Calculated properties

Task: estimate the PBE result for Cr$_3$C$_2$N (space group P$\bar{6}$2m) ((0001) biaxial strain, ε = +1.6%) (remark: doubtful).
Answer: volume per atom 8 Å3/atom

Q: What does PBE give for ordered Hf$_{0.4}$Ti$_{0.6}$N (space group R$\bar{3}$m) ((0001) biaxial strain, ε = +1%)?
A: The volume per atom is 11 Å3/atom.

Task: estimate the BLYP result for TiNbAl2 (space group P4/mmm).
Answer: volume per atom 17 Å3/atom

Task: estimate the PBE result for Mg₂AsBr (space group R3m, rhombohedral) (under 6 GPa pressure).
Answer: volume per atom 25 Å3/atom

Task: estimate the PBEsol result for Nb$_2$AlC MAX phase ((11$\bar{2}$0) biaxial strain, ε = -2%).
Answer: volume per atom 14 Å3/atom

Task: estimate the PET-OMat-S (machine-learned potential) result for VMnAl$_2$B$_2$ (space group Amm2) ((001) biaxial strain, ε = +2%).
Answer: volume per atom 11 Å3/atom

Q: What does PET-MAD-S 1.6 (machine-learned potential) give for RbCu4Te3 (space group P4/mmm) (+4.5% biaxial strain in the (001) plane)?
A: The volume per atom is 25 Å3/atom.

Task: estimate the CHGNet 0.3.0 (machine-learned potential) result for rock-salt LiCl (space group Fm-3m) (+2% biaxial strain in the (001) plane).
Answer: volume per atom 17 Å3/atom
As measured, unstrained LiCl (Fm-3m) has a volume of 17.00 Å³/atom (diffraction).

Q: What does LDA give for CuZnAlAs$_2$ (space group Pmmm)?
A: The volume per atom is 19 Å3/atom.

Task: estimate the PET-MAD-S 1.6+D3(BJ) (machine-learned potential) result for ordered In$_{0.75}$Ga$_{0.25}$Se (space group P3m1) (+0.75% strain applied along the [1$\bar{1}$00] axis).
Answer: volume per atom 28 Å3/atom

Q: What does MACE-MPA-0 (machine-learned potential) give for Fe$_4$Pt (space group I4/mmm)?
A: The volume per atom is 13 Å3/atom.

Q: What does RPBE give for ordered Ba$_{0.5}$Sr$_{0.5}$Hf$_{0.5}$Zr$_{0.5}$O$_3$ (space group P2/m)?
A: The volume per atom is 15 Å3/atom.

Task: estimate the PBE result for antifluorite Li$_2$Se (space group Fm$\bar{3}$m).
Answer: volume per atom 18 Å3/atom
Experimentally, it has a volume of 18.05 Å³/atom (diffraction).

Q: What does r²SCAN give for cubic SrTiO$_3$?
A: The volume per atom is 12 Å3/atom.
As measured, it has a volume of 11.91 Å³/atom (diffraction).

Q: What does PET-MAD-S 1.6+D3(BJ) (machine-learned potential) give for ordered In$_{0.5}$Al$_{1.5}$O$_3$ (space group R3) ((10$\bar{1}$0) biaxial strain, ε = +1.5%)?
A: The volume per atom is 10 Å3/atom.

Q: What does PET-OMat-S (machine-learned potential) give for Sc$_2$Ga$_3$BN$_6$ (space group Cm)?
A: The volume per atom is 11 Å3/atom.